PBE+D3(BJ) gives TaWSSe3 (P3m1) a bulk modulus of 57 GPa.
PET-OMAD-S (machine-learned potential) predicts that Zr6C2PN (R3) has a bulk modulus of 156 GPa.
PBEsol gives Al2PAs (R3m) a bulk modulus of 79 GPa.
PET-OMAD-S (machine-learned potential) gives B4AlSb3As2 (Imm2) a bulk modulus of 97 GPa.
PET-OMat-S (machine-learned potential) predicts that CoRhAg2Cu4 (P4/nmm) has a bulk modulus of 134 GPa.
r2SCAN predicts that SnGeSi2O8 (C2) has a bulk modulus of 16 GPa.
PET-MAD-S 1.6 (machine-learned potential) gives Al12As9Sb2P (Pm) a bulk modulus of 65 GPa.
Experimentally, GeSe0.5Te0.5 (alloy, R3m) has a bulk modulus of 43 GPa (synchrotron powder XRD in a diamond anvil cell). PBEsol predicts that ordered GeSe0.5Te0.5 (Cm) has a bulk modulus of 47 GPa.
PBEsol predicts that KNa2AuO (P4/mmm) has a bulk modulus of 29 GPa.
PET-MAD-S 1.6 (machine-learned potential) predicts that ordered InAs0.4Sb0.6 (R3m) has a bulk modulus of 48 GPa.
GFN1-xTB (tight binding) gives NaAg2Cu3Cl6 (P31m) a bulk modulus of 41 GPa.
WC gives ordered Li2Se0.25S0.75 (Pm-3m) a bulk modulus of 37 GPa.